DFT results

HSE predicts that AgNiGaAl (P4mm) has a DOS within ~0.2 eV of E<sub>F</sub> of 0.182 states/eV per atom, an average Fermi velocity of 12.51 10⁵ m/s, a Voigt–Reuss–Hill shear modulus of 40.53 GPa, a VRH Young's modulus of 108.7 GPa, a stiffness matrix element C11 of 187.3 GPa and a stiffness matrix element C12 of 76.42 GPa.
HSE predicts that MgMo<sub>4</sub>AlC<sub>2</sub> (P-6m2) has an atomic volume of 13.6 Å³ per atom.
PET-MAD-S 1.6 (machine-learned potential) gives Be<sub>2</sub>Cd<sub>2</sub>STe<sub>3</sub> (Pmm2) a bulk modulus K of 51 GPa.
HSE predicts that Sn<sub>4</sub>Ge<sub>2</sub>Si<sub>3</sub>C<sub>3</sub> (Cm) has a calculated band gap of 0.00 eV.
r²SCAN predicts that Ga<sub>5</sub>Al<sub>2</sub>SbAs<sub>6</sub> (R3m) (uniaxial strain ∥ [11-20]: +2%) (remark: without LO-TO splitting) has a highest optical phonon frequency at Γ of 376 cm-1.
Stillinger-Weber (force field) gives cadmium sulfide (P4<sub>2</sub>/mnm) (uniaxial strain ∥ [110]: -1.2%) an atomic volume of 27.1 Å³ per atom. When unstrained CdS (F-43m) is measured, the volume is 24.81 Å³/atom (diffraction).
WC predicts that ordered YSb<sub>0.75</sub>As<sub>0.25</sub> (Pm-3m) (remark: doubtful: it includes the strain energy of another functional's geometry) has a mixing energy relative to YSb and YAs in the Fm-3m structure of 39.83 meV per atom.
rev-vdW-DF2 predicts that trigonal Se (P3121) (+1.12% shear strain between [0001] and [1-100]) has a lowest optical phonon frequency at Γ (imaginary shown as negative) of 114.8 cm-1.
PET-OMAD-S (machine-learned potential) gives AgHg<sub>2</sub>GaSeS<sub>3</sub> (Cm) a Voigt–Reuss–Hill shear modulus of 17.13 GPa, a VRH Young's modulus of 46.89 GPa, a largest normal-mode wavenumber at the simulation cell's Brillouin-zone center of 321.0 cm-1, a mixing energy relative to AgHg<sub>2</sub>GaSe<sub>4</sub> and AgHg<sub>2</sub>GaS<sub>4</sub> in the I-42m structure of 2.873 meV per atom, a VRH Poisson's ratio of 0.368 and an isotropic aggregate V<sub>P</sub> of 3.542 km s⁻¹.
GGA-PBEsol gives fluorite-type LaH2 (Fm-3m) (+3% biaxial strain in the (110) plane) a DOS within ~0.2 eV of E<sub>F</sub> of 0.334 states/eV per atom, an average Fermi velocity of 4.890 10⁵ m/s, a free-carrier plasma energy averaged over all directions of 3.814 eV, an orientationally averaged ρλ figure of merit of 17.29 10⁻¹⁶ Ω m², a strain-induced change in total energy of 10.83 meV per atom and an average in-plane stress (tensile positive) of 3.801 GPa. When LaH2 (Fm-3m) is measured, the plasma energy is 3.88 eV (film, ellipsometry).
HSE predicts that vanadium pentoxide (Fdd2) has a calculated band gap of 4.37 eV. In the lab, V2O5 (Pmmn) shows a band gap of 2.2 eV.
r2SCAN+SOC predicts that ZrTiZn (I4mm) (with the lattice vectors of ZrTiAg) has a DOS within ~0.2 eV of E<sub>F</sub> of 1.124 states/eV per atom and an average Fermi velocity of 2.615 10⁵ m/s.
r²SCAN predicts that Li<sub>3</sub>CuCl<sub>4</sub> (R3m) has a lowest optical phonon frequency at Γ (imaginary shown as negative) of 35.39 cm-1.
r²SCAN gives Si<sub>2</sub>SeO<sub>3</sub> (C2) (remark: doubtful: the cell and its end members may not have kept one structure) a mixing energy relative to SiO<sub>2</sub> and SiSe<sub>2</sub> in the I-42d structure of 89.77 meV per atom.
HSE gives MgGeTeO<sub>6</sub> (P312) (remark: doubtful) an orientationally averaged effective hole mass (harmonic average) of 3.175 m0.
HSE gives Al<sub>2</sub>Ga<sub>2</sub>PAs<sub>2</sub>Sb (P1) a heat of formation of -0.46 eV/atom.
rVV10 predicts that zirconium trisulfide (P2<sub>1</sub>/m) has an atomic volume of 21.4 Å³ per atom.
LDA gives NaLiH<sub>2</sub>S<sub>2</sub> (C2) an electron effective mass of 0.40 m0.
GGA-PBEsol predicts that ordered Ge<sub>0.3</sub>Si<sub>0.7</sub> (R3m) (biaxial ε<sub>∥</sub> = -0.75%, (0001) plane) has a calculated direct gap E<sub>g</sub>,dir of 1.194 eV.
LDA gives BaCu<sub>2</sub>GeSe<sub>4</sub> (I222) (biaxial ε<sub>∥</sub> = -0.75%, (001) plane) an atomic volume of 23.7 Å³ per atom.
GGA-PBEsol predicts that Pb<sub>2</sub>Si<sub>5</sub>C (Cmm2) has an atomic volume of 21.3 Å³ per atom.
r²SCAN predicts that RbKBi<sub>2</sub>F<sub>8</sub> (C2/m) (remark: without LO-TO splitting) has a highest optical phonon frequency at Γ of 428 cm-1.
r2SCAN+D3(BJ)-ATM gives ordered Ga<sub>0.25</sub>Al<sub>0.75</sub>N (Pmn2<sub>1</sub>) an ε<sub>∞</sub> (isotropic average) of 4.460 and a static refractive index n(0) averaged over directions of 2.112.
GGA-PBEsol predicts that Mg2KInS4 (I-42m) (on the lattice of Mg2AgInS4) (remark: without LO-TO splitting) has a highest optical phonon frequency at Γ of 403 cm-1.
GGA-PBEsol gives Ba<sub>4</sub>Nb<sub>2</sub>O<sub>9</sub> (P6<sub>3</sub>/m) an atomic volume of 17.3 Å³ per atom.
optPBE-vdW predicts that TaW<sub>2</sub>Ti (Imm2) has a heat of formation of -0.07 eV/atom.
AM05 gives BaPt<sub>5</sub> (P6/mmm) a calculated band gap of 0.00 eV.
GGA-PBEsol gives CaAcGaO4 (I4mm) (remark: without LO-TO splitting) a highest optical phonon frequency at Γ of 657 cm-1.
GGA-PBEsol predicts that CsNaLi2Se2 (P4mm) has a bulk modulus K of 21 GPa.
HSE gives NbRu2Cu (Fm-3m) a lowest optical phonon frequency at Γ (imaginary shown as negative) of 153.0 cm-1.
r²SCAN gives IrNiCu (I4mm) (7.5 GPa) a ΔV/V of -2.951 %.
r2SCAN+D4 predicts that Cs<sub>2</sub>RbKI<sub>4</sub> (Cmmm) (remark: doubtful) has an orientationally averaged effective hole mass (harmonic average) of 1.192 m0.